DFT results

r2SCAN gives MgMnNi4Au2N2 in I4/mmm (-2% biaxial strain in the (100) plane) (remark: not the ground state) a lowest zone-centre optic mode frequency (negative when imaginary) of 72.12 1/cm.
HSE06 predicts that FeLaF6 in Fm-3m, cubic (+1.6% (110) biaxial strain) has a lowest zone-centre optic mode frequency (negative when imaginary) of 27.90 1/cm.
vdW-DF-cx predicts that Cu2LiPSe4 in I-42m, tetragonal has a lowest zone-centre optic mode frequency (negative when imaginary) of 16.27 1/cm.
In experiments on Ga2ZnO4 (Fd-3m), the electronic permittivity is 3.78 (single crystal, infrared ellipsometry) and the thermal conductivity is 22.1 W/(m K) (single crystal, 295 K, laser flash diffusivity). In experiments on Ga2ZnO4 (spinel, Fd-3m), the refractive index is 1.936 (single crystal, at 800 nm, ellipsometry). PBEsol predicts that Ga2ZnO4 in Imma, orthorhombic has a lowest zone-centre optic mode frequency (negative when imaginary) of 97.64 1/cm, a direction-averaged optical dielectric constant of 4.478, a mean phonon thermal conductivity κph at a temperature of 300 K of 17.98 W/m-K, an isotopically pure lattice thermal conductivity κ_pure at room temperature, averaged over x, y and z of 18.29 W/m-K and a directionally averaged long-wavelength refractive index of 2.116.
r2SCAN predicts that Cu3Ir2Pt in P-6m2, hexagonal (+0.75% (0001) biaxial strain) has a lowest zone-centre optic mode frequency (negative when imaginary) of 41.62 1/cm.
PBEsol gives famatinite Cu3SbS4 in I-42m, tetragonal a lowest zone-centre optic mode frequency (negative when imaginary) of 75.22 1/cm.
r2SCAN predicts that La2Ag2O5 in C2/m has a lowest zone-centre optic mode frequency (negative when imaginary) of 68.51 1/cm.
r2SCAN gives BiTlS2 in R3m, rhombohedral a lowest zone-centre optic mode frequency (negative when imaginary) of 37.82 1/cm.
HSE06 gives In2Pd in I4/mcm, tetragonal (+1.6% (100) biaxial strain) a lowest zone-centre optic mode frequency (negative when imaginary) of 73.41 1/cm.
HSE06 predicts that Ni6SiSb in P4/mmm, tetragonal has a lowest zone-centre optic mode frequency (negative when imaginary) of 118.6 1/cm.
r2SCAN gives Ba4As2HBr in R-3m, rhombohedral (+3% biaxial strain parallel to (0001), zero out-of-plane strain) a lowest zone-centre optic mode frequency (negative when imaginary) of 27.89 1/cm, a direction-averaged optical dielectric constant of 5.587 and a directionally averaged long-wavelength refractive index of 2.364.
r2SCAN+D3(BJ) predicts that H4GeNCl3 in R3, rhombohedral (pressurized to 0.5 GPa) has a lowest zone-centre optic mode frequency (negative when imaginary) of 47.80 1/cm.